Task: estimate the DFT-PBEsol result for ZrScAl (P3m1) (4 + 4 superlattice).
Answer: mean atomic volume 20.3 Å³ per atom

Q: What does DFT-PBEsol give for B2 MoW ((1+1) SL)?
A: The mean atomic volume is 15.5 Å³ per atom.

Q: What does WC give for AgCuAuI$_2$Br$_2$ (P$\bar{4}$) ((2+2) SL)?
A: The mean atomic volume is 29.0 Å³ per atom.

Q: What does DFT-PBEsol give for MgTaPtAu (P4mm) ((3+3) SL)?
A: The mean atomic volume is 16.4 Å³ per atom.

Task: estimate the DFT-PBEsol result for Ta$_3$Ti$_3$Ge$_2$ (R32) ((1+1) SL).
Answer: mean atomic volume 16.1 Å³ per atom

Q: What does DFT (r2SCAN) give for La$_2$NiPtGe$_4$ (C2/m) ((2+2) SL)?
A: The mean atomic volume is 20.3 Å³ per atom.

Task: estimate the SevenNet-0 (machine-learned potential) result for rutile GeO2 (P42/mnm).
Answer: mean atomic volume 9.7 Å³ per atom
Experimentally, it has a volume of 9.22 Å³/atom (diffraction).

Q: What does r2SCAN+rVV10 give for MoO2 (R3m)?
A: The mean atomic volume is 11.2 Å³ per atom.
As measured, MoO2 (P21/c) has a volume of 10.96 Å³/atom (diffraction).

Q: What does DFT-PBEsol give for BaCoRhAs$_2$ (I$\bar{4}$m2)?
A: The mean atomic volume is 19.9 Å³ per atom.

Q: What does MACE-MPA-0 (machine-learned potential) give for Sr$_2$VO$_3$ (P$\bar{3}$m1) (remark: not the ground state)?
A: The mean atomic volume is 14.7 Å³ per atom.

Task: estimate the DFT-PBEsol result for Rb$_6$TeSe$_5$ (P31m).
Answer: mean atomic volume 38.7 Å³ per atom

Q: What does DFT-PBEsol give for ZnCd5SeSTe4 (P3m1) (2 + 2 superlattice)?
A: The mean atomic volume is 30.5 Å³ per atom.

Task: estimate the LAK result for ZrAuGa (P6$_3$/mmc).
Answer: mean atomic volume 19.0 Å³ per atom

Q: What does SevenNet-l3i5 (machine-learned potential) give for PbGe$_3$C (Imm2)?
A: The mean atomic volume is 20.5 Å³ per atom.

Q: What does SevenNet-l3i5 (machine-learned potential) give for TaNb$_2$In (P2/c) ((2+2) SL)?
A: The mean atomic volume is 19.8 Å³ per atom.

Task: estimate the PET-OMat-S (machine-learned potential) result for Ga$_2$Te$_3$ (I4$_1$md).
Answer: mean atomic volume 37.2 Å³ per atom

Q: What does hybrid DFT (HSE06) give for Sc$_2$IrNi (Fm$\bar{3}$m)?
A: The mean atomic volume is 16.2 Å³ per atom.

Q: What does DFT (LDA) give for IrSnPb (P4/nmm) (1 + 1 superlattice)?
A: The mean atomic volume is 22.0 Å³ per atom.

Task: estimate the DFT-PBEsol result for CdHgS2 (R3m).
Answer: mean atomic volume 25.2 Å³ per atom

Q: What does DFT (r2SCAN) give for CoFeAl$_4$ (P4/mmm) (remark: doubtful)?
A: The mean atomic volume is 12.6 Å³ per atom.

Task: estimate the HISS result for Mo2PtRuSi2 (Pmc2_1) (superlattice, 1/1 stacking).
Answer: mean atomic volume 13.8 Å³ per atom

Task: estimate the PET-OMat-S (machine-learned potential) result for Pd$_3$In (Pm$\bar{3}$m).
Answer: mean atomic volume 16.4 Å³ per atom

Q: What does hybrid DFT (HSE06) give for Cu3FeSe2S2 (P-42m) (2 + 2 superlattice)?
A: The mean atomic volume is 20.9 Å³ per atom.

Q: What does DFT (LDA) give for LaZrMn$_4$ (F$\bar{4}$3m) ((1+1) SL) (remark: doubtful)?
A: The mean atomic volume is 14.5 Å³ per atom.

Task: estimate the rigid-ion Morse (force field) result for Ba$_2$ZrTiO$_6$ (P4/mmm) ((1+1) SL).
Answer: mean atomic volume 13.9 Å³ per atom

Task: estimate the DFT-PBEsol result for MoV$_4$ (I4/m).
Answer: mean atomic volume 13.5 Å³ per atom

Q: What does DFT (LDA) give for Co2FeAl (Fm-3m)?
A: The mean atomic volume is 10.7 Å³ per atom.

Q: What does MACE-MPA-0 (machine-learned potential) give for Nb$_2$Mo$_4$Co$_3$Ru$_3$ (Pmm2) ((2+2) SL)?
A: The mean atomic volume is 14.4 Å³ per atom.

Task: estimate the SevenNet-l3i5 (machine-learned potential) result for TaMoRh$_2$ (P4/mmm) ((4+4) SL).
Answer: mean atomic volume 15.5 Å³ per atom

Q: What does hybrid DFT (HSE06) give for Ag$_2$AlGaO$_4$ (P$\bar{3}$m1) ((3+3) SL)?
A: The mean atomic volume is 11.5 Å³ per atom.

Q: What does DFT (r2SCAN) give for TaNbN$_2$ (Pbcm) ((2+2) SL)?
A: The mean atomic volume is 10.6 Å³ per atom.

Q: What does DFT-PBEsol give for NiIn$_2$ (I4/mcm)?
A: The mean atomic volume is 18.1 Å³ per atom.